DFT results

NiIn2SnO6 [P-6m2], +3.6% (0001) biaxial strain by PBEsol → mean atomic volume 13 Å³/atom
Ti [P6/mmm] by WC → mean atomic volume 17 Å³/atom [experiment: Ti (P63/mmc): volume = 17.66 Å³/atom (diffraction)]
SnGe3O8 [Immm] by rigid-ion Morse (force field) → mean atomic volume 10 Å³/atom
Zr2Ti3N5 [C2/m], uniaxial strain ε = +2.4% along [001] by SevenNet-l3i5 (machine-learned potential) → mean atomic volume 11 Å³/atom
LiNbO3-type MgSiO3, uniaxial strain ε = -1.5% along [0001] by PBE → mean atomic volume 9 Å³/atom [experiment: unstrained MgSiO3 (Pbca): volume = 10.39 Å³/atom (diffraction)]
FeCo2Ni [P4/mmm], +1% uniaxial strain along [100] by PET-OMat-S (machine-learned potential) → mean atomic volume 11 Å³/atom
MoIr [P-3m1] by MACE-MPA-0 (machine-learned potential) → mean atomic volume 15 Å³/atom [experiment: MoIr (Pmma): volume = 14.64 Å³/atom (diffraction)]
phenacite-type Ge3N4, P63/m before relaxation by MACE-MPA-0 (machine-learned potential) → mean atomic volume 13 Å³/atom
Zn2GeSiN4 [P2_1] by PET-OMat-S (machine-learned potential) → mean atomic volume 11 Å³/atom
ZrO2 [P42/nmc], at 2 GPa by rigid-ion Morse (force field) (remark: doubtful: this method may have relaxed the cell to another structure than the given one) → mean atomic volume 11 Å³/atom [experiment: ZrO2 (P42/nmc) at ambient pressure: volume = 11.13 Å³/atom (diffraction)]
IrNiSi [F-43m] by PBE → mean atomic volume 14 Å³/atom
WTi4C5 [R-3m] by PBE → mean atomic volume 10 Å³/atom
hexagonal diamond Si, uniaxial strain ε = -1.2% along [1-100] by SCC-DFTB (tight binding) → mean atomic volume 20 Å³/atom [experiment: unstrained Si (Fd-3m): volume = 20.02 Å³/atom (298 K, diffraction)]
WHfO4 [Cmmm] by PET-OMat-S (machine-learned potential) (remark: doubtful: it relaxed to a cell whose proportions differ from the given one's by over 8%) → mean atomic volume 13 Å³/atom
Pb2AlBiO6 [Fm-3m], under 8 GPa pressure by SevenNet-l3i5 (machine-learned potential) → mean atomic volume 13 Å³/atom
La5YO9 [P3m1], -1.5% (11-20) biaxial strain by PBE → mean atomic volume 16 Å³/atom
BaSrHfTiO6 [P4/nmm] by SevenNet-0 (machine-learned potential) → mean atomic volume 14 Å³/atom
SnGe [F222], -1.2% (100) biaxial strain by PBEsol → mean atomic volume 22 Å³/atom
orthorhombic ZnSiN2 [Pna21], +0.5% uniaxial strain along [100] by optB88-vdW → mean atomic volume 11 Å³/atom
Nb6Mn16Ge7 [Fm-3m] by PBE → mean atomic volume 13 Å³/atom
PdNi2 [P6_3/mmc], under 5 GPa pressure by PET-OMat-S (machine-learned potential) → mean atomic volume 12 Å³/atom
SnGeSc4Te8 [C222], +2% (001) biaxial strain by PET-OMAD-S (machine-learned potential) → mean atomic volume 30 Å³/atom
WTi3C4 [R-3m] by PBEsol → mean atomic volume 10 Å³/atom
La3Ti2N3O4 [Immm] by PET-OMAD-S (machine-learned potential) → mean atomic volume 13 Å³/atom